DFT results

L12 ZrRh3 (Pm-3m) / SCAN / volume: 15.0 Å³/atom; vs experiment: volume = 15.14 Å³/atom (diffraction)
Ca3Fe2Si3O12 (Ia-3d) / PBE0 / volume: 11.0 Å³/atom; vs experiment: volume = 10.94 Å³/atom (100 K, diffraction)
orthorhombic Cu2ZnSiS4 / r²SCAN+D4 / volume: 17.7 Å³/atom; vs experiment: volume = 18.26 Å³/atom (296 K, diffraction)
vysotskite (PdS) (P42/m) / LDA / volume: 16.5 Å³/atom; vs experiment: volume = 17.07 Å³/atom (diffraction)
Ga2SnGeS6 (Fdd2) / PBEsol / volume: 23.4 Å³/atom; vs experiment: volume = 23.79 Å³/atom (298 K, diffraction)
Na2In2SiS6 (Cc) / optB88-vdW / volume: 25.0 Å³/atom; vs experiment: volume = 24.43 Å³/atom (293 K, diffraction)
wurtzite-stannite Cu2CdGeS4 (Pmn21) / vdW-DF3-opt2 / volume: 19.9 Å³/atom; vs experiment: volume = 19.85 Å³/atom (diffraction)
YGa (Cmcm) / vdW-DF-cx / volume: 23.3 Å³/atom; vs experiment: volume = 23.79 Å³/atom (diffraction)
CaC2-type CeC2 / PET-OMat (a learned potential that was trained on PBE), at its own relaxed structure and not DFT's / volume: 14.9 Å³/atom; vs experiment: volume = 16.21 Å³/atom (diffraction)
hemimorphite (Zn4Si2O7(OH)2·H2O) / rVV10 / volume: 11.9 Å³/atom; vs experiment: volume = 11.48 Å³/atom (diffraction)
brannerite-type MgV2O6 (C2/m) / vdW-DF3-opt2 / volume: 11.1 Å³/atom; vs experiment: volume = 11.28 Å³/atom (diffraction)
Li2MoO3(TeO3) (P21/c) / SCAN / volume: 12.1 Å³/atom; vs experiment: volume = 12.17 Å³/atom (293 K, diffraction)
ZrGeTe4 (Cmc21) / PBEsol / volume: 28.7 Å³/atom; vs experiment: volume = 29.04 Å³/atom (150 K, diffraction)
Er-211 (BaEr2CuO5) / LDA / volume: 12.6 Å³/atom; vs experiment: volume = 13.40 Å³/atom (diffraction)
Pd2In3 (P-3m1) / PBEsol / volume: 19.6 Å³/atom
ZnO / LDA / volume: 11.3 Å³/atom; vs experiment: volume = 11.90 Å³/atom (293 K, diffraction)